Q: What does GW (G₀W₀@PBE) give for InGaP2 [P3m1]?
A: The calculated band gap Eg is 1.27 eV.
When InGaP2 (phase not stated) is measured, the band gap is 1.83 eV (p-type).

Q: What does DFT (PBEsol) give for Al1 La1 Si1 [I4_1md] (+2.4% biaxial strain parallel to (001), zero out-of-plane strain)?
A: The calculated band gap Eg is 0.00 eV.

Task: estimate the HSE03 result for Ag1 K1 Te1 [P4/nmm].
Answer: calculated band gap Eg 1.44 eV

Task: estimate the GW (G₀W₀@LDA) result for Zn2SeTe [P3m1].
Answer: calculated band gap Eg 1.30 eV
Experimentally, ZnSe0.5Te0.5 (alloy, F-43m) has a band gap of 2.12 eV.

Q: What does r2SCAN meta-GGA give for marcasite-type NiSb2 (-1.6% equibiaxial strain in (010))?
A: The calculated band gap Eg is 0.00 eV.

Task: estimate the HSE06@PBE result for O9 Te1 W2 [Cmmm] (uniaxial [100] strain of -3.6%).
Answer: calculated band gap Eg 2.33 eV

Q: What does GFN1-xTB (tight binding) give for ordered NbS1.5Se0.25Te0.25 [P3m1]?
A: The calculated band gap Eg is 0.00 eV.

Task: estimate the GW (G₀W₀@PBE) result for Hf1 S4 Sn1 [P-3m1] (uniaxial [11-20] strain of +1.6%).
Answer: calculated band gap Eg 1.84 eV

Task: estimate the AM05 result for SnGeSi10 [Cm].
Answer: calculated band gap Eg 0.38 eV

Q: What does WC give for Cd3 Pd3 Sb2 [Pm]?
A: The calculated band gap Eg is 0.00 eV.

Task: estimate the revPBE result for Al3 Co1 [P-6m2].
Answer: calculated band gap Eg 0.00 eV

Q: What does DFT (PBEsol) give for Sn2GeSiO8 [Pm] (+3% biaxial strain in the (001) plane, other dimensions held)?
A: The calculated band gap Eg is 0.79 eV.

Task: estimate the r2SCAN meta-GGA result for Ba2 F1 Sc1 Te3 [I4mm] (P = 3 GPa).
Answer: calculated band gap Eg 0.94 eV

Q: What does r2SCAN+rVV10 give for Al6 C3 N2 [R-3m]?
A: The calculated band gap Eg is 0.00 eV.

Q: What does PBE0 give for wurtzite CuI [P6_3mc]?
A: The calculated band gap Eg is 2.72 eV.
In the lab, CuI (sphalerite, F-43m) shows a band gap of 2.95 eV (298 K, direct).

Q: What does DFT (PBE) give for Al5 N6 Y1 [R32] (cell parameters taken from ScAl5N6)?
A: The calculated band gap Eg is 2.58 eV.

Q: What does HSE06@PBE give for As1 Ga3 O12 P2 [C2] (+1.6% biaxial strain parallel to (001), zero out-of-plane strain)?
A: The calculated band gap Eg is 5.77 eV.

Q: What does GW (G₀W₀@PBE) give for ordered Ga0.25Al0.75N [P-43m] (+1.6% equibiaxial strain in (001))?
A: The calculated band gap Eg is 4.50 eV.
Experimentally, Ga0.25Al0.75N (alloy, wurtzite, P63mc) has a band gap of 5.25 eV (film, 300 K, deep-UV photoluminescence).

Q: What does revTPSS give for Bi1 K2 O6 Sb1 [P4/mmm] (P = 4 GPa)?
A: The calculated band gap Eg is 0.00 eV.

Task: estimate the LAK result for La1 Te3 [Cmcm] (uniaxial [010] strain of +2%).
Answer: calculated band gap Eg 0.00 eV
As measured, unstrained La1 Te3 (Cmcm) has a band gap of 0 eV (a metal, no gap).

Q: What does PBE+D3(BJ) give for ordered MoSe1.5Te0.5 [P3m1] (+1.5% [0001] uniaxial strain, lateral dimensions fixed)?
A: The calculated band gap Eg is 0.66 eV.
As measured, MoSe1.5Te0.5 (alloy, P63/mmc) has an optical gap of 1.42 eV (1 layer, photoluminescence peak).

Q: What does RPBE give for CuAu-I ordered GaInAs2 [P-4m2] (remark: doubtful: so small a gap may close between the k-points)?
A: The calculated band gap Eg is 0.04 eV.
Measurements on Ga0.5In0.5As (alloy, F-43m) find a band gap of 0.72 eV (polycrystal, 300 K, direct, n = 5e16 to 2.5e18 cm-3, photoconductivity).

Task: estimate the HSE06 hybrid DFT result for Ba2 O6 Ru1 Ti1 [Pmm2].
Answer: calculated band gap Eg 0.00 eV

Q: What does rev-vdW-DF2 give for ZrHfO4 [P-4m2]?
A: The calculated band gap Eg is 4.25 eV.